Simulation summary

compound & space group & case & functional & remark & result & observed \\
\hline
Y₂Ni₂Ge & - & (100) slab, ~8 Å thick, indexed on the ordered crystal's axes, outermost Ni replaced by Co & DFT (LDA) & doubtful & density of states within about 0.2 eV of the Fermi level 0.948 states/eV per atom & - \\
TiMoN & P3m1 & - & PET-OMat-S (machine-learned potential) & - & volume 12 Å³/atom & - \\
(010) ordered Ta₀.₅Nb₀.₅P surface & Pc & t_film = 9.4 Å & DFT-PBEsol & - & mean distance to the nearest neighbour 2.460 Å; distance between the film's outermost nuclei 8.409 Å; shortest distance between two atoms 2.361 Å & - \\
Ga₄Al₄N₂As₅P & Cm & - & MACE-MPA-0 (machine-learned potential) & - & volume 19 Å³/atom & - \\
(112̄0) PTaC₂ surface & R3m & t_film = 6.1 Å & DFT-PBEsol & doubtful: the cells may differ in a second way, such as a distortion that only some of them made, so their differences needn't come from the stated change & surface energy 1.5 J/m2 & - \\
GaAl₂N₃ & Cmc2₁ & - & DFT (r2SCAN) & - & volume 11 Å³/atom & - \\
BaTaO₃ & Pm3̄m & - & DFT (r2SCAN) & - & volume 14 Å³/atom & - \\
hcp Ni & P6₃/mmc & substitutional Pt impurity (Pt_Ni), 4.17% Pt substitution & vdW-DF-C09 & - & density of states within about 0.4 eV of the Fermi level 1.663 states/eV per atom; spin polarisation near the Fermi level -64.83 %; net spin moment of the cell 14.49 μB; largest spin moment on one atom 0.642 μB & - \\
(0001) β-Ge₃N₄ surface & - & t_film = 6.2 Å & PBE+D3 & - & electron affinity 5.0 eV & - \\
ordered Sn₀.₅Ge₀.₅Bi₂Se₂Te₂ & - & neutral vacancy on the Se sublattice (V_Se) (site 1 of 4) in a sheet, simulation box of 28 atoms & DFT-PBEsol & - & height between the outermost atoms 10.72 Å; mean outward shift of the defect site's first shell of neighbours -0.124 Å; largest shift of a host atom 0.248 Å & - \\
(001) Ni₃Al₄ surface & C2/m & t_film = 4.5 Å & BLYP & doubtful: it includes the strain energy of another functional's geometry & surface energy 1.1 J/m2 & - \\
(110) ordered CuIn₀.₅Al₁.₅ surface & Fmm2 & t_film = 4.3 Å & DFT-PBE & doubtful: it includes the strain energy of another functional's geometry & surface energy 1.0 J/m2 & - \\
(001) WMo₂Si₆ surface & C222 & t_film = 19.7 Å & DFT-PBEsol & - & mean distance to the nearest neighbour 2.517 Å; distance between the film's outermost nuclei 17.61 Å; shortest distance between two atoms 2.427 Å & - \\
2H-CuScO₂ & P6₃/mmc & - & SevenNet-l3i5+D3(BJ) (machine-learned potential) & - & volume 13 Å³/atom & volume 12.78 Å³/atom (200 K, diffraction) \\
InAlNSb & R3m & - & DFT-PBE & - & volume 23 Å³/atom & - \\
α-GeTe & R3m & - & DFT (r2SCAN) & - & lattice constant a 4.186 Å; lattice constant c 11.08 Å & a = 4.16, c = 10.677 Å (powder XRD) \\
PdNi₂ & P3̄m1 & - & SevenNet-l3i5 (machine-learned potential) & - & shear modulus (Hill average) 64.22 GPa; Young's modulus (Hill average) 171.5 GPa; elastic constant C11 275.7 GPa; elastic constant C12 124.5 GPa; elastic constant C13 109.8 GPa; elastic constant C33 328.7 GPa & - \\
Ta2NbSi6 & C222 & (001) surface, 19.8 Å film & rev-vdW-DF2 & doubtful: it includes the strain energy of another functional's geometry & surface energy 2.7 J/m2 & - \\
4H-CdI₂ & P6₃mc & - & DFT (LDA) & - & calculated smallest direct gap 2.128 eV & smallest direct gap 3.8 eV (at an unstated temperature, by optical reflectivity, on a single crystal) \\
(010) Mg₃ZnCd₂Te₆ surface & Cm & t_film = 6.8 Å & PBEsol+D3 & - & ionization energy 5.4 eV & - \\
InF₃ & R3̄c & Cd atom occupying an In lattice site (Cd_In), substituted fraction x = 1/8 & DFT-PBE & - & lattice constant a 5.533 Å; lattice constant c 14.69 Å; mean distance from the doped site to its 6 nearest neighbours 2.184 Å; change in volume per atom 0.045 % & - \\
(112̄0) ordered Ga₀.₅Al₀.₅P surface & P3m1 & t_film = 3.8 Å & DFT (r2SCAN) & - & mean distance to the nearest neighbour 2.282 Å; distance between the film's outermost nuclei 2.257 Å; shortest distance between two atoms 2.277 Å & - \\
Zn2AsBr & R3m & (11-20) surface, 4.1 Å film & hybrid DFT (HSE06) & - & electron affinity 2.9 eV & - \\
FeCu & P4/mmm & - & PW91 & - & net moment 1.4 μB/atom & FeCu (alloy, Fm-3m): saturation moment per atom 1.162 μB (0 K, saturation magnetization) \\